Simulation summary

DFT-r2SCAN gives CsAgSiCl6 (P-1, no. 2) a formation energy per atom of -1.44 eV atom⁻¹.

DFT-r2SCAN predicts that Ru2MnGe (Cmcm, no. 63) has an atomic volume of 13.4 Å3/atom.

DFT-r2SCAN predicts that BaMg2(PO4)2 (P321) has a formation energy per atom of -2.94 eV atom⁻¹.

r2SCAN+U predicts that Fe7TiO12 (C2/m, no. 12) has a net magnetic moment μ of 0.70 μB/atom.

DFT-r2SCAN predicts that Cs2Ni3S2 (R-3m, no. 166) has an atomic volume of 28.6 Å3/atom.

DFT-HSE06 gives LiAgAl2Te4 (I-42m) a calculated band gap of 2.02 eV.

DFT-r2SCAN gives SrCuSi3 (I4mm) a net magnetic moment μ of 0.00 μB/atom.

r2SCAN+rVV10 gives LiMg5NiMnO8 (Immm, no. 71) a net magnetic moment μ of 0.00 μB/atom.

DFT-r2SCAN gives MgPd2Zn (I4/mmm, no. 139) a calculated band gap of 0.00 eV.

DFT-r2SCAN predicts that AgF2 (I-4m2, no. 119) has an atomic volume of 16.7 Å3/atom. Experimentally, AgF2 (Pbca) has a volume of 13.80 Å³/atom (diffraction).

r2SCAN+U predicts that Ca2FeO3Cl2 (C2/m, no. 12) has a volumetric mass density of 2.93 g/cm3 and a decomposition energy (negative if stable) of 137 meV atom⁻¹.

r2SCAN+rVV10 gives scheelite-type BaMoO4 (I4_1/a, no. 88) a net magnetic moment μ of 0.00 μB/atom.

DFT-PBE gives YAgSn (P6_3mc, no. 186) a net magnetic moment μ of 0.00 μB/atom.

DFT-r2SCAN gives BaHfN2 (P4/nmm, no. 129) a formation energy per atom of -1.58 eV atom⁻¹.

DFT-r2SCAN gives monoclinic K2ReCl6 a net magnetic moment μ of 0.00 μB/atom.

r2SCAN+U gives SrCrO3 (P4/mmm, no. 123) a formation energy per atom of -2.63 eV atom⁻¹.